At the HSE06 level, CrTiN2 (Pm, monoclinic) (at the lattice parameters of CrWN2) shows a maximum local spin moment of 2.715 Bohr magnetons.

At the MACE-MPA-0 (machine-learned potential) level, BaZn2Bi2 (I4/mmm, tetragonal) shows a bulk elastic modulus of 38 GPa.

According to HSE06, Cr2Ni2AgAu3 (Fmmm, orthorhombic) (remark: doubtful) has a cell volume per atom of 16 Å^3/atom.

According to PBEsol, YPtMn (Pmma, orthorhombic) (remark: not the ground state) has a magnetic moment of 0.5 μB per atom.

At the HSE06 level, Ga4AlInN6 (Cmmm, orthorhombic) (uniaxial strain ∥ [001]: -1.6%) (remark: without LO-TO splitting) shows a highest optical phonon frequency at Γ of 758 cm-1.

According to HSE06, Rb2K2AgAuP2 (Pm) (-1.5% biaxial strain in the (010) plane) has a cell volume per atom of 30 Å^3/atom.

According to r2SCAN+D3(BJ), VPt2S2Se4 (P-3m1, trigonal) (alternating spin-up and spin-down (0001) planes) has a calculated band gap Eg of 0.0 eV.

At the r2SCAN level, CaCo2Sn2 (I4/mmm, tetragonal) shows a density of 6.656 g/cm^3, a mean nearest-neighbour (NN) spacing of 2.646 Å, a lattice constant a of 4.203 Å, a c of 11.17 Å and an average of the 4 shortest interatomic distances from the Sn site of 2.478 Å.

According to r2SCAN, Ni3N (P6_322, hexagonal) (uniaxial strain ∥ [11-20]: -3%) has a c of 4.296 Å, a density of 8.251 g/cm^3, a mean nearest-neighbour (NN) spacing of 1.857 Å, a shortest Ni–X distance (X in the first shell) of 1.852 Å, a longest Ni–neighbour distance in the first coordination sphere of 1.872 Å and an avg. transverse strain εT of 1.140 %. As measured, unstrained Ni3N (P6322) has a = 4.63, c = 4.31 Å. As measured, unstrained Ni3N (hexagonal, P6322) has a density of 7.66 g/cm³.

At the OFR2 level, Sr2Cu2GaGe3 (Amm2) (remark: doubtful: it includes the strain energy of another functional's geometry) shows an E_form of -0.4 eV/atom.

According to r2SCAN+D3(BJ), TiSnPtS6 (R3) has an E_form of -0.8 eV/atom.

At the r2SCAN+rVV10 level, CoRu2Sb (Fm-3m, cubic) (+1% equibiaxial strain in (111)) shows a calculated band gap Eg of 0.0 eV.

According to r2SCAN, Ni2CuAl (P4/mmm, tetragonal) has a bulk elastic modulus of 187 GPa.

At the PBEsol level, BaCa2CdSi2O8 (P-3m1, trigonal) (remark: doubtful) shows a directional harmonic mean hole mass ⟨1/mh*⟩⁻¹ of 2.628 m0.

According to PET-MAD-S 1.6 (machine-learned potential), Al2PSb (Pmc21) has a cell volume per atom of 25 Å^3/atom.

At the HSE06 level, MnNb2S4Se2 (P3m1, trigonal) (alternating spin-up and spin-down (10-10) planes) shows a D(E) averaged from about 0.4 eV below to about 0.4 eV above EF of 0.268 states/eV per atom and a maximum local spin moment of 3.603 Bohr magnetons.

At the HSE06+D3(BJ) level, C7H8Se (P2_1, monoclinic) (P = 0.5 GPa) shows a calculated lowest direct bandgap of 4.130 eV.

According to DD-r2SCANH, BaSrAl4O8 (P-31m, trigonal) has a calculated band gap Eg of 8.0 eV.

According to evGW@r2SCAN, cinnabar-type HgSe (P3221) (+2.4% shear strain between [11-20] and [1-100]) has a calculated band gap Eg of 1.7 eV. In experiments on unstrained HgSe (F-43m), the band gap is 0.0 eV (zero-gap material).

At the HSE06 level, chalcopyrite MgSiP2 shows a calculated lowest direct bandgap of 1.991 eV. When it is measured, the band gap is 2.34 eV (chalcopyrite, UV-vis-NIR transmittance).

At the PBEsol level, VAg6In (P4/mmm, tetragonal) (remark: not the ground state) shows a min. optical phonon freq. at Γ (imag. as negative) of 82.72 cm-1.

According to HSE06, Mg3CdSn2O6 (P4mm, tetragonal) has a calculated band gap Eg of 0.9 eV.

At the r2SCAN level, AgCu3Zn4 (P4/mmm, tetragonal) shows an E_form of -0.1 eV/atom.

At the PET-OMat-S (machine-learned potential) level, A15 Zr3Au (Pm-3n, cubic) (-1.5% equibiaxial strain in (111)) shows a cell volume per atom of 21 Å^3/atom. Measurements on unstrained Zr3Au (Pm-3n) find a volume of 20.64 Å³/atom (diffraction).

At the r2SCAN level, BaZrSe3 (I4/mcm, tetragonal) shows an elastic constant C11 of 95.01 GPa, an elastic constant C12 of 38.70 GPa, an elastic constant C13 of 45.36 GPa and an elastic constant C33 of 127.4 GPa.

At the TM level, SrPtCu4 (P-6m2) shows a cell volume per atom of 16 Å^3/atom.

According to PBEsol, Ta2MoFe (Fm-3m, cubic) has an elastic constant C44 of 89.65 GPa, an isotropic Poisson ratio (VRH) of 0.304, a polycrystalline P-wave velocity of 5.305 km s⁻¹, a polycrystalline shear wave velocity of 2.816 km s⁻¹ and a θD from the mean sound velocity of 379.5 K.

According to SevenNet-0 (machine-learned potential), Mn4CoRh7Al4 (P-43m, cubic) has a bulk elastic modulus of 205 GPa.

According to r2SCAN, AgCu2F4 (P-42m, tetragonal) (P = 1 GPa) has a magnetic moment of 0.1 μB per atom.

According to r2SCAN, corundum-type V2O3 (R-3c, rhombohedral) (-0.5% equibiaxial strain in (11-20)) has a lattice constant a of 4.973 Å, a c of 13.97 Å, a density of 4.958 g/cm^3, a mean nearest-neighbour (NN) spacing of 1.963 Å, a shortest V–X distance (X in the first shell) of 1.959 Å and a longest V–neighbour distance in the first coordination sphere of 2.074 Å. In the lab, unstrained V2O3 (corundum, R-3c) shows a = 4.952, c = 14.005 Å (298 K) and a density of 4.87 g/cm³ (given as specific gravity).

At the PBEsol level, Pt5Ni3 (R-3m, rhombohedral) shows a magnetic moment of 0.4 μB per atom.

At the r2SCAN level, Sc2TiInO6 (R3) (on the lattice of Sc2TiBiO6) shows a D(E) averaged from about 0.2 eV below to about 0.2 eV above EF of 0.450 states/eV per atom.